{"compound": "RbKTl2BrCl3", "space_group": "Pm", "method": "DFT-PBEsol", "shear modulus (Hill average) [GPa]": 8.05, "Young's modulus (Hill average) [GPa]": 21.21, "highest zone-centre vibration of the computed cell [cm⁻¹]": 145.6, "energy of mixing from RbKTl2Cl4 and RbKTl2Br4 in the P2/m structure [meV/atom]": 1.560, "Poisson's ratio (Hill average)": 0.317, "longitudinal speed of sound in a polycrystal [km/s]": 2.591}
{"compound": "CuNCO", "space_group": "Cmcm", "method": "r2SCAN+D3(BJ)", "hole mass (harmonic mean over directions) [m_e]": 1.125, "highest zone-centre vibration of the computed cell [cm⁻¹]": 2158}
{"compound": "BaLaH5", "space_group": "C2/c", "method": "DD-r2SCANH+SOC", "calculated band gap [eV]": 3.40}
{"compound": "YHfPt4Zn2", "space_group": "P-6m2", "method": "PET-OMat-S (machine-learned potential)", "elastic constant C44 [GPa]": 38.98, "Poisson's ratio (Hill average)": 0.347, "longitudinal speed of sound in a polycrystal [km/s]": 3.858, "transverse speed of sound in a polycrystal [km/s]": 1.866, "elastic Debye temperature [K]": 237.7}
{"compound": "LaZrZn6", "space_group": "P-6m2", "method": "DFT-r2SCAN", "volume [Å³/atom]": 18.3}
{"compound": "Ta3AlC2 MAX phase", "method": "DFT-HSE06", "volume [Å³/atom]": 13.1, "experimental value": "volume 13.18 Å³/atom (293 K, diffraction)"}
{"compound": "HfCoCuSi2", "space_group": "I-4m2", "system": "on the lattice of HfRhCuSi2", "method": "MACE-MPA-0 (machine-learned potential)", "lowest optical phonon at the zone centre (negative if imaginary) [cm⁻¹]": 82.36}
{"compound": "BiMoN3", "space_group": "Pmc21", "system": "on the lattice of YMoN3", "method": "DFT-r2SCAN", "remark": "without LO-TO splitting", "highest zone-center phonon [cm-1]": 943}
{"compound": "K3NbSe4", "space_group": "I-43m", "method": "DFT-r2SCAN", "electron effective mass [m_e]": 1.00}
{"compound": "calcium pyroantimonate", "space_group": "C2/m", "method": "DFT (LDA)", "remark": "doubtful: it includes the strain energy of another functional's geometry", "formation energy [eV/atom]": -2.32}
{"compound": "lead aluminate", "space_group": "P6322", "method": "B1WC", "lowest optical phonon at the zone centre (negative if imaginary) [cm⁻¹]": -139.5}
{"compound": "GeH4", "space_group": "I-43m", "method": "DFT (LDA)", "volume [Å³/atom]": 11.9}
{"compound": "K2YO6I", "space_group": "Fm-3m", "system": "+3% biaxial strain in the (001) plane", "method": "DFT-PBEsol", "volume [Å³/atom]": 14.5}
{"compound": "Cs2K2Cd4AsP3", "space_group": "Cm", "system": "at 2 GPa", "method": "CAM-B3LYP", "volume [Å³/atom]": 29.4}
{"compound": "Sr4Ag3AuP2Sb2", "space_group": "Imm2", "method": "DFT-PBEsol", "density of states within about 0.4 eV of the Fermi level [states/eV per atom]": 0.165, "shear modulus (Hill average) [GPa]": 32.49, "Young's modulus (Hill average) [GPa]": 81.71, "highest zone-centre vibration of the computed cell [cm⁻¹]": 236.8, "energy of mixing from Sr2Ag2PSb and Sr2Au2PSb in the P-6m2 structure [meV/atom]": 2.331, "Poisson's ratio (Hill average)": 0.257}
{"compound": "Zr3Pt2LiZn3", "space_group": "P-62m", "method": "DFT-r2SCAN", "density [g/cm³]": 9.286, "mean distance to the nearest neighbour [Å]": 2.646, "lattice constant a [Å]": 7.217, "lattice constant c [Å]": 3.436, "mean distance from the Li site to its 9 nearest neighbours [Å]": 2.667}